First-principles data

With PET-OMAD-S (machine-learned potential), we obtain for GaAl$_3$N$_4$ (space group P$\bar{4}$3m) (biaxially strained by +1% in the (001) plane) a mean atomic volume of 10.8 Å³/atom.
With DFT-PBE, we obtain for Sr$_2$HfTiO$_6$ (space group P4mm) a mean atomic volume of 13.3 Å³/atom.
With PET-OMat-S (machine-learned potential), we obtain for TiTaNb$_2$Ni$_8$ (space group R3m) a mean atomic volume of 12.8 Å³/atom.
Calculations on Sn$_3$S$_4$Se$_2$ (space group Cm) (biaxially strained by -1.5% in the (001) plane) with PBE+D3(BJ) yield a mean atomic volume of 23.2 Å³/atom.
With DFT-PBEsol, we obtain for AgCu2Al (space group R-3m) (at 4.5 GPa) a mean atomic volume of 13.1 Å³/atom.
Calculations on Ti$_4$Al$_2$CN (space group P$\bar{3}$m1) with DFT-PBEsol yield a mean atomic volume of 13.3 Å³/atom.
Calculations on Sr2HfSnO6 (space group P4/mmm) (at 2.5 GPa) with DFT-PBEsol yield a mean atomic volume of 13.4 Å³/atom.
With DFT-PBEsol, we obtain for PtPd3GeSi3 (space group Pm) a mean atomic volume of 15.0 Å³/atom.
With SevenNet-l3i5 (machine-learned potential), we obtain for Y$_2$AsPS$_8$ (space group I$\bar{4}$m2) a mean atomic volume of 25.5 Å³/atom.
Calculations on GaAlAsSb (space group P3m1) (+2% biaxial strain in the (0001) plane) with PBE+D4 yield a mean atomic volume of 26.4 Å³/atom.
With GFN1-xTB (tight binding), we obtain for CoPdNi2Si8 (space group Cm) (at 6 GPa) a mean atomic volume of 14.4 Å³/atom.
Calculations on LaBi$_2$AlO$_6$ (space group R3) with DFT-PBEsol yield a mean atomic volume of 14.2 Å³/atom.
Calculations on CsCl-type AlRu with revPBE yield a mean atomic volume of 13.7 Å³/atom. When it is measured, the volume is 13.39 Å³/atom (diffraction).
With DFT (LDA), we obtain for Ba$_2$ZrTiO$_6$ (space group Fm$\bar{3}$m) a mean atomic volume of 13.2 Å³/atom.
Calculations on lithium orthoantimonate (space group P$\bar{4}$3m) with MACE-MPA-0+D3(BJ) (machine-learned potential) yield a mean atomic volume of 19.0 Å³/atom. As measured, Li3SbO4 (P2/c) has a volume of 9.49 Å³/atom (293 K, diffraction).
With DFT-PBEsol, we obtain for rocksalt barium selenide (biaxially strained by +0.75% in the (001) plane) a mean atomic volume of 36.1 Å³/atom. In the lab, unstrained BaSe (Fm-3m) shows a volume of 35.94 Å³/atom (diffraction).
With PET-OMAD-S (machine-learned potential), we obtain for Cs2AgGaF6 (space group Fm-3m) a mean atomic volume of 16.7 Å³/atom.
With DFT-PBE, we obtain for γ-TiAl (space group P4/mmm) a mean atomic volume of 16.2 Å³/atom.
Calculations on Cd$_2$SSe (space group R3m) (R3m atomic arrangement with 12% mixed pairs) with DFT-PBE yield a mean atomic volume of 27.9 Å³/atom.
Calculations on hexagonal close-packed palladium with CHGNet 0.3.0 (machine-learned potential) yield a mean atomic volume of 15.4 Å³/atom. Experimentally, Pd (Fm-3m) has a volume of 14.71 Å³/atom (diffraction).
Calculations on lautite (CuAsS) (space group Pnma) (biaxially strained by +2.25% in the (001) plane) with DFT-PBEsol yield a mean atomic volume of 19.2 Å³/atom. In the lab, unstrained CuAsS (Pnma) shows a volume of 19.37 Å³/atom (diffraction).
With MACE-MPA-0+D3(BJ) (machine-learned potential), we obtain for PbBi$_2$ZrO$_6$ (space group R3) a mean atomic volume of 16.0 Å³/atom.
Calculations on nickeline (NiAs) (space group P63/mmc) with PET-OMat-S (machine-learned potential) yield a mean atomic volume of 14.4 Å³/atom. Experimentally, it has a volume of 14.07 Å³/atom (diffraction).
With rigid-ion Morse (force field), we obtain for BST50 (space group Fm$\bar{3}$m) (-1% axial strain in the [001] direction) a mean atomic volume of 12.4 Å³/atom.
With r2SCAN+D3(BJ), we obtain for ScAl2B3N6 (space group P-6m2) a mean atomic volume of 12.6 Å³/atom.
With DFT-PBE, we obtain for HfZrNiGe4 (space group Cmcm) a mean atomic volume of 17.1 Å³/atom.
With DFT-PBE, we obtain for Si$_2$GeSn (space group P3m1) (biaxially strained by +2.4% in the (10$\bar{1}$0) plane) a mean atomic volume of 25.8 Å³/atom.
Calculations on CrWB$_2$ (space group Amm2) (biaxially strained by +2.4% in the (100) plane) with DFT-PBE yield a mean atomic volume of 9.8 Å³/atom.
With GFN1-xTB (tight binding), we obtain for InGa$_2$SbN$_4$ (space group P$\bar{4}$2m) a mean atomic volume of 14.1 Å³/atom.
Calculations on TiMoN (space group Cmmm) with PET-OMat-S (machine-learned potential) yield a mean atomic volume of 12.3 Å³/atom.
With MEAM (force field), we obtain for MnFe$_4$Co$_2$ (space group Fmm2) (biaxially strained by +0.8% in the (001) plane) a mean atomic volume of 11.7 Å³/atom.
Calculations on ST12 germanium with DFT (LDA) yield a mean atomic volume of 19.8 Å³/atom. Experiment gives it a volume of 20.45 Å³/atom (diffraction).